{"compound": "Na₂BaFeO₅", "space_group": "P4/nmm", "method": "r2SCAN+U", "mass that the first step gives off as O2 [%]": 2.3}
{"compound": "NiBi₂", "space_group": "Pbcm", "method": "DFT-PBEsol", "volume [Å³ per atom]": 23.3}
{"compound": "KLaO₂", "space_group": "R-3m", "lab value": "volume 18.49 Å³/atom (diffraction)", "method": "hybrid DFT (HSE06)", "volume [Å³ per atom]": 18.6}
{"compound": "Mn₂GeO₄", "space_group": "Fddd", "method": "r2SCAN+U", "formation energy [eV per atom]": -1.98}
{"compound": "TaOs₃SiB", "space_group": "P-62m", "method": "DFT (r2SCAN)", "magnetic moment [μB per atom]": 0.00}
{"compound": "NaScSe₂", "space_group": "P2₁/m", "method": "DD-r2SCANH with spin-orbit coupling", "excess of the least direct gap over the band gap by DD-r2SCANH [eV]": 0.06}
{"compound": "HoCu₂Au₄", "space_group": "I4/mmm", "method": "DFT (r2SCAN)", "density [g/cm³]": 14.70, "energy above competing phases [meV/atom]": 59, "states at Fermi level [per eV per atom]": 0.46}
{"compound": "K₂SnBr₆", "space_group": "P2₁", "method": "DFT-PBEsol", "magnetic moment [μB per atom]": 0.00}
{"compound": "Th(SO₄)F₂", "space_group": "P4/n", "method": "DFT (r2SCAN)", "formation energy [eV per atom]": -2.92}
{"compound": "CdI₂", "space_group": "R3m", "lab value": "CdI2 (P63mc): smallest direct gap 3.8 eV (at an unstated temperature, by optical reflectivity, on a single crystal)", "method": "hybrid DFT (HSE06)", "calculated least direct gap [eV]": 3.39}
{"compound": "Mg₃CdZnTe₅", "space_group": "R3m", "method": "DFT (r2SCAN)", "formation energy [eV per atom]": -0.85}
{"compound": "LiMg₅NiCrO₈", "space_group": "Immm", "method": "r2SCAN+rVV10", "calculated band gap [eV]": 1.80}
{"compound": "LiSrAgTe₂", "space_group": "P2/m", "method": "r2SCAN+rVV10", "magnetic moment [μB per atom]": 0.00}
{"compound": "Ho₃Mg₃Pd₃H", "space_group": "Amm2", "method": "DFT (r2SCAN)", "formation energy [eV per atom]": -0.66}
{"compound": "IrGe", "space_group": "Cmc21", "method": "DFT (r2SCAN)", "bulk modulus [GPa]": 191}
{"compound": "cubic perovskite KMgBr₃", "method": "derived from G0W0 with the Bethe-Salpeter equation (from r2SCAN)", "calculated mismatch between the optical gap and 5.2 eV [eV]": 0.17}
{"compound": "BaGd₂CoO₅", "space_group": "Immm", "lab value": "volume 14.26 Å³/atom (diffraction)", "method": "DFT-PBE", "volume [Å³ per atom]": 14.3}
{"compound": "CrO", "space_group": "C2", "system": "start: HSE06", "method": "G0W0 from HSE06", "band gap by G0W0 from HSE06 [eV]": 3.31, "least direct gap within one spin by G0W0 from HSE06 [eV]": 3.78, "splitting of the conduction edge between the spins by G0W0 from HSE06 [eV]": 0.00, "splitting of the valence edge between the spins by G0W0 from HSE06 [eV]": 0.00}
{"compound": "K₂Cd₃Pb", "space_group": "P6₃/mmc", "method": "DFT (r2SCAN)", "volume [Å³ per atom]": 30.3}
{"compound": "Cs₂BaSrF₆", "space_group": "Fm-3m", "method": "DFT-PBE", "formation energy [eV per atom]": -3.37}
{"compound": "MnSnF4", "space_group": "Fdd2", "method": "r2SCAN+U+rVV10", "magnetic moment [μB per atom]": 0.00}
{"compound": "PClF₂", "space_group": "Pnma", "method": "r2SCAN+D4", "magnetic moment [μB per atom]": 0.00}
{"compound": "CsCl-type TiOs", "method": "DFT (r2SCAN)", "bulk modulus [GPa]": 264}
{"compound": "MoO₃", "space_group": "Cmcm", "lab value": "MoO3 (orthorhombic, Pnma): density 4.6 g/cm³; MoO3 (rhombic, Pnma): cohesive energy 5.5367 eV per atom (0 K)", "method": "r2SCAN+rVV10", "density [g/cm³]": 4.23, "energy above competing phases [meV/atom]": 127, "cohesive energy [eV/atom]": 5.60}